Computed values

## FeNa2O4 (#63), biaxial ε_∥ = -0.8%, (001) plane
PBE results
average volume per atom: 14.1 Å3/atom

## bcc Sr
rev-vdW-DF2 results
average volume per atom: 55.3 Å3/atom
lab value: Sr (Fm-3m): volume = 56.32 Å³/atom (diffraction)

## SnZrSr2O6 (#38)
PBE results
average volume per atom: 14.2 Å3/atom

## B2 RuAl (Pm-3m)
LDA results
average volume per atom: 13.0 Å3/atom
lab value: volume = 13.39 Å³/atom (diffraction)

## LaCsCl4 (#166)
SevenNet-l3i5 (machine-learned potential) results
average volume per atom: 34.9 Å3/atom

## SrBa2O3 (#164), 3 GPa
rigid-ion Morse (force field) results
average volume per atom: 18.6 Å3/atom

## ordered Hf0.25Zr0.25Ti0.5O2 (#6), biaxial ε_∥ = +1%, (001) plane
PBE results
average volume per atom: 11.9 Å3/atom

## ordered In0.75Ga0.25Sb0.25As0.75 (#6), biaxial ε_∥ = -0.75%, (001) plane
PBE+D3 results
average volume per atom: 29.0 Å3/atom

## VMnSr2O6 (#123), 4 GPa
PBEsol results
average volume per atom: 10.8 Å3/atom

## CoCuYBaO5 (#99), +2% strain applied along the [100] axis
PBEsol results
average volume per atom: 12.1 Å3/atom

## LaPd2Ge2 (I4/mmm)
PBEsol results
average volume per atom: 19.0 Å3/atom

## TiTaO4 (P-4m2)
PET-OMat-S (machine-learned potential) results
average volume per atom: 10.4 Å3/atom

## SiGe (Imm2)
optB86b-vdW results
average volume per atom: 21.9 Å3/atom

## W2TaCN2 (#156), 2 GPa
PBEsol results
average volume per atom: 12.2 Å3/atom

## GaAs
LDA results
average volume per atom: 22.2 Å3/atom
lab value: volume = 22.59 Å³/atom (diffraction)

## Ga4PN3 (#215), 5 GPa
SevenNet-l3i5+D3(BJ) (machine-learned potential) results
average volume per atom: 12.6 Å3/atom

## face-centered cubic Li
PBEsol+SOC results
average volume per atom: 20.1 Å3/atom
lab value: volume = 21.35 Å³/atom (diffraction)

## TiMg2O4 (#91)
LDA results
average volume per atom: 10.4 Å3/atom

## CuPt-ordered InGaSb2 (R3m), +1.2% biaxial strain in the (0001) plane
TPSS results
average volume per atom: 33.2 Å3/atom

## ordered Cd0.5Zn0.5 (#187)
PBEsol results
average volume per atom: 17.9 Å3/atom

## GeSi2O6 (C222), +1% uniaxial strain along [001]
MACE-MPA-0 (machine-learned potential) results
average volume per atom: 14.9 Å3/atom

## PdAg2O2 (#71)
optB88-vdW results
average volume per atom: 14.0 Å3/atom
lab value: volume = 13.56 Å³/atom (diffraction)

## Bi2O2Se (I4/mmm)
PBEsol results
average volume per atom: 18.2 Å3/atom
lab value: volume = 18.49 Å³/atom (diffraction)

## Co7Ti4Ge6 (#229), 8 GPa
MACE-MPA-0 (machine-learned potential) results
average volume per atom: 12.7 Å3/atom